First-principles data

- ZnCd4In2S8 (space group I-4m2): DFT (r2SCAN) formation energy -0.81 eV/atom
- cubic BAs (space group F-43m): DFT-PBEsol volume 13.7 Å³/atom [lab value: volume 13.63 Å³/atom (diffraction)]
- TiRuRhGe (space group F-43m): HSE12 volume 13.8 Å³/atom
- Zn2PBr (space group I-42d): PET-OMat-S (machine-learned potential) bulk modulus 38 GPa
- Ti2ZnN (space group P63/mmc), +2% biaxial strain in the (0001) plane: AM05 density of states within about 0.2 eV of the Fermi level 0.476 states/eV per atom, energy relative to the unstrained cell 10.05 meV/atom, mean in-plane stress, positive in tension 6.594 GPa
- PbLa2TiO6 (space group P21/c): hybrid DFT (HSE06) formation energy -2.90 eV/atom
- Li3MoO3F3 (space group R3), -2% biaxial strain in the (0001) plane: r2SCAN+SOC energy relative to the unstrained cell 4.012 meV/atom, mean in-plane stress, positive in tension -3.276 GPa
- LiTiPdGa (space group F-43m): DFT (r2SCAN) formation energy -0.62 eV/atom
- LiZn2GaCd (space group I-4m2): hybrid DFT (HSE06) (remark: doubtful: it relaxed to a cell whose proportions differ from the given one's by over 8%) volume 20.0 Å³/atom
- LaPt5 (space group P6/mmm): DFT-PBEsol volume 18.2 Å³/atom [lab value: volume 18.42 Å³/atom (diffraction)]
- IrSnSe4 (space group C2/m): vdW-DF3-opt2 density of states within about 0.2 eV of the Fermi level 0.664 states/eV per atom
- Cu3Hg2In3Te8 (space group P-4): PBE0 theoretical smallest direct gap 1.315 eV
- AgCu2Ga (space group P-6m2): mBEEF volume 13.9 Å³/atom
- CdSiP2 (space group I-42d), +0.5% uniaxial strain along [100]: PET-OMAD-S (machine-learned potential) volume 21.0 Å³/atom
- ScPt2Cd (space group Fmmm): rSCAN density of states within about 0.4 eV of the Fermi level 0.344 states/eV per atom
- InGaSe2Te (space group Cm), -0.75% biaxial strain in the (001) plane: PET-OMat-S+D3(BJ) (machine-learned potential) lowest optical phonon at the zone centre (negative if imaginary) 12.89 cm⁻¹
- GaO (space group Immm), at 2 GPa: DFT (r2SCAN) lowest optical phonon at the zone centre (negative if imaginary) 159.8 cm⁻¹, mean lattice thermal conductivity at 300 K 18.46 W/(m K), mean lattice thermal conductivity at 300 K with a single isotope of each element 18.61 W/(m K)
- Ca4CdAs (space group P4/mmm): DFT (r2SCAN) density of states within about 0.2 eV of the Fermi level 0.411 states/eV per atom, Drude plasma energy (mean over directions) 2.708 eV, Drude plasma energy (in the basal plane) 3.159 eV, Drude plasma energy (along c) 1.424 eV, resistivity times mean free path, ρλ (mean over directions) 32.74 10⁻¹⁶ Ω m², resistivity times mean free path, ρλ (in the basal plane) 24.89 10⁻¹⁶ Ω m²
- Ti3TeO5 (space group P31m): SCAN+rVV10 (remark: doubtful) electron effective mass 2.41 m_e
- Cd3ZnSe3Te (space group Cm): DFT-PBEsol lowest optical phonon at the zone centre (negative if imaginary) 28.54 cm⁻¹
- Ag2PtF6 (space group R-3), +1.5% shear strain between [1-100] and [0001]: DFT (r2SCAN) theoretical smallest direct gap 2.717 eV
- In5AlAs6 (space group Pmm2): DFT (r2SCAN) volume 27.4 Å³/atom
- Ta2SiC (space group R-3m): DFT (LDA) formation energy -0.45 eV/atom
- Heusler TiCo2Al: DFT (LDA) density of states within about 0.2 eV of the Fermi level 0.822 states/eV per atom, mean Fermi velocity 2.419 10⁵ m/s, spin polarisation near the Fermi level 15.74 %, largest spin moment on one atom 0.266 μB [lab value: ordered moment 0.35 μB (for Co)]
- Cd5SSe2Te2 (space group R3m): MGGAC density of states within about 0.2 eV of the Fermi level 0.103 states/eV per atom
- B1 SrSe, -3.6% biaxial strain in the (001) plane, other dimensions held: PBEsol+D3 theoretical smallest direct gap 2.510 eV [lab value: unstrained SrSe (NaCl type, Fm-3m): smallest direct gap 4.47 eV (single crystal, 2 K, direct gap at X point)]
- Sc2HfO2 (space group Immm): DFT (r2SCAN) (remark: without LO-TO splitting) highest zone-center phonon 506 cm-1
- MgHg3SSe2Te (space group Cm), +2.4% biaxial strain in the (100) plane, other dimensions held: SevenNet-l3i5+D3(BJ) (machine-learned potential) energy relative to the unstrained cell 10.23 meV/atom, mean in-plane stress, positive in tension 2.233 GPa
- WIr2In (space group P4/mmm): DFT (r2SCAN) volume 15.8 Å³/atom
- V2GaC (space group R-3m): DFT (r2SCAN) density of states within about 0.2 eV of the Fermi level 0.607 states/eV per atom, mean Fermi velocity 3.267 10⁵ m/s, Drude plasma energy (mean over directions) 4.075 eV, Drude plasma energy (in the basal plane) 4.035 eV, Drude plasma energy (along c) 4.154 eV, resistivity times mean free path, ρλ (mean over directions) 11.99 10⁻¹⁶ Ω m²
- Sc3AlO (space group Pm-3m): r2SCAN+rVV10 formation energy -1.62 eV/atom
- CuSc2AsS2 (space group I-4m2): PET-OMAD-S (machine-learned potential) lowest optical phonon at the zone centre (negative if imaginary) 34.94 cm⁻¹